According to PBE, RhTiAs [Pnma, no. 62] has a ρ of 8.22 g/cc, an E_compound − E_competing phases of -112 meV/atom, an E_coh of 5.54 eV per atom and a density of states at the Fermi level of 0.17 per eV per atom. According to r²SCAN, paratellurite (TeO₂) has a ρ of 5.86 g/cc, an E_compound − E_competing phases of -63 meV/atom and an E_coh of 3.71 eV per atom. As measured, it has a density of 5.99 g/cm³ (tetragonal, 298 K, X-ray density) and a cohesive energy of 3.57 eV per atom (heats of formation). According to PBE, HgRuPu₂ [P4/mmm, no. 123] has a V/N of 23 A^3/atom. According to r²SCAN, CoFeLu [P4₁22, no. 91] has a magnetization M of 1.1 μB/atom. At the PBE level, CaLiSi₂ [Pnma, no. 62] shows an enthalpy of formation of -0.4 eV per atom. According to r²SCAN+U, MgNiTc2O6 [R3] has an enthalpy of formation of -1.9 eV per atom. At the HSE06 level, 3R-AlCuO₂ shows a calculated band-gap energy of 3.5 eV. According to r²SCAN+U, Sn₂Rb₂O₃ [R3̄m, no. 166] has a V/N of 23 A^3/atom. Measurements on it find a volume of 23.07 Å³/atom (diffraction). According to HSE06, CsH [Ibam, no. 72] has a calculated band-gap energy of 3.2 eV. Experiment gives CsH (Fm-3m) a band gap of 4.4 eV (at zero pressure). At the r²SCAN level, L21 VFe₂Si shows a maximum atomic magnetic moment μ_max of 1.45 Bohr magnetons, a volume magnetization μ0M of 0.00 T and a magnitude of the spin polarisation of the Fermi-level density of states of 0.0 %. According to r²SCAN, NaBr₂ [R3̄m, no. 166] has a magnetization M of 0.0 μB/atom. At the PBE level, B₃P₃N₈ [P6̄, no. 174] shows a bulk elastic modulus of 268 GPa. At the r²SCAN level, Ag₄MgLa₄Ca [P4/m, no. 83] shows a ρ of 6.00 g/cc, an E_compound − E_competing phases of -7 meV/atom, an E_coh of 3.36 eV per atom and a density of states at the Fermi level of 0.89 per eV per atom. At the PBE level, Pt₂LiNa₃S₆ [C2/m, no. 12] shows a calculated min. direct gap of 1.48 eV. At the r²SCAN+rVV10 level, TiNiSi-type NiMnGe shows a V/N of 13 A^3/atom. According to PBE, TaMnO₄ [Pc, no. 7] has a ρ of 7.44 g/cc, an E_compound − E_competing phases of 27 meV/atom and an E_coh of 6.40 eV per atom.